DFT results

Crystal  Symmetry  expt.  Functional  Volume [Å³ per atom]
CdZnF4  Cmmm  -  PBE+U  14
WCo7  Pmm2  -  MACE-MPA-0 (machine-learned potential)  11
wurtzite AlAs  P63mc  AlAs (F-43m): volume 22.67 Å³/atom (diffraction)  DFT (PBEsol)  23
Ge5Si7  Cm  -  PET-OMat-S (machine-learned potential)  22